Computed values

Li2O2Sr (#62) was studied in DFT (r2SCAN), where its formation energy from the elements equals -2.3 eV atom⁻¹.
BaNb6O7 (#65) was studied in DFT (r2SCAN), where its formation energy from the elements equals -2.4 eV atom⁻¹.
Y2Zr4O11 (Cm) was studied in DFT (r2SCAN), where its formation energy from the elements equals -3.8 eV atom⁻¹.
ordered NaIn0.5Ga0.5Ge2N4 (#7) was studied in r2SCAN+rVV10, where its formation energy from the elements equals -0.4 eV atom⁻¹.
B4Hg2Ti3 (#164) was studied in DFT (r2SCAN), where its formation energy from the elements equals -0.8 eV atom⁻¹.
Ba4CsSi5 (#63) was studied in r2SCAN+rVV10, where its formation energy from the elements equals -0.4 eV atom⁻¹.
Within DFT (r2SCAN), CaMnGeO4 (Pnma) is found to have a formation energy from the elements of -2.3 eV atom⁻¹.
AgBr2ClGaH2Si3 (#2) was studied in DFT (r2SCAN), where its formation energy from the elements equals -0.4 eV atom⁻¹.
Within DFT (r2SCAN), Sc4Hf7N12 (C2/m) is found to have a formation energy from the elements of -2.0 eV atom⁻¹.
Ge2Li4MgSe7 (#9) was studied in DFT (r2SCAN), where its formation energy from the elements equals -1.0 eV atom⁻¹.
Within r2SCAN+rVV10, BeS3Zn2 (#9) is found to have a formation energy from the elements of -1.0 eV atom⁻¹.
Within r2SCAN+rVV10, MgPb3Se4 (#65) is found to have a formation energy from the elements of -0.8 eV atom⁻¹.
HMgMoNaO5 (#62) was studied in hybrid DFT (HSE06), where its formation energy from the elements equals -2.1 eV atom⁻¹.
Be2MgO8P2 (#147) was studied in DFT (r2SCAN), where its formation energy from the elements equals -2.8 eV atom⁻¹.
Within DFT (LDA), Pd5Hg (Cm) is found to have a formation energy from the elements of -0.1 eV atom⁻¹.
Within DFT (r2SCAN), CrN33O15Zr31 (#1) is found to have a formation energy from the elements of -2.3 eV atom⁻¹.
YHf2GaN (Cmcm) was studied in DFT (r2SCAN), where its formation energy from the elements equals -1.0 eV atom⁻¹.
HfRh2Sn (#139) was studied in DFT (r2SCAN), where its formation energy from the elements equals -0.8 eV atom⁻¹.
BeCu7Lu7Pt16Zn (#44) was studied in DFT (r2SCAN), where its formation energy from the elements equals -0.9 eV atom⁻¹.
Within r2SCAN+rVV10, In2O10Sr2Ta3 (#139) is found to have a formation energy from the elements of -2.9 eV atom⁻¹.
Within r2SCANh, ordered Sn0.75Ge0.25WO4 (#146) is found to have a formation energy from the elements of -1.9 eV atom⁻¹.
AuCMo2O2 (#187) was studied in DFT (r2SCAN), where its formation energy from the elements equals -1.0 eV atom⁻¹.
Ba2Ga2O5 (#74) was studied in r2SCAN+U, where its formation energy from the elements equals -2.5 eV atom⁻¹.
Within DFT (r2SCAN), GeMo2O6 (#60) is found to have a formation energy from the elements of -2.0 eV atom⁻¹.
BiHTe6Tl9 (#1) (spin-paired calculation) was studied in DFT (r2SCAN), where its formation energy from the elements equals -0.3 eV atom⁻¹.
TlIn3P4 (P-43m) was studied in DFT (r2SCAN), where its formation energy from the elements equals -0.2 eV atom⁻¹.
Within DFT (r2SCAN), MgWO4 (C2/m) is found to have a formation energy from the elements of -2.6 eV atom⁻¹. Experimentally, MgWO4 (P2/c) has a formation enthalpy of -1517 kJ/mol (298 K, Kubaschewski's thermochemical tables).
GaTeY (#129) was studied in r2SCAN+rVV10, where its formation energy from the elements equals -1.0 eV atom⁻¹.
Within DFT (r2SCAN), ZrSn2 (Fddd) is found to have a formation energy from the elements of -0.4 eV atom⁻¹.
Cd3N4W (#31) was studied in hybrid DFT (HSE06), where its formation energy from the elements equals 0.0 eV atom⁻¹.
palmierite-type strontium orthovanadate was studied in DFT (r2SCAN), where its formation energy from the elements equals -3.1 eV atom⁻¹.
GdO9Ta3 (#11) was studied in DFT (r2SCAN), where its formation energy from the elements equals -3.3 eV atom⁻¹.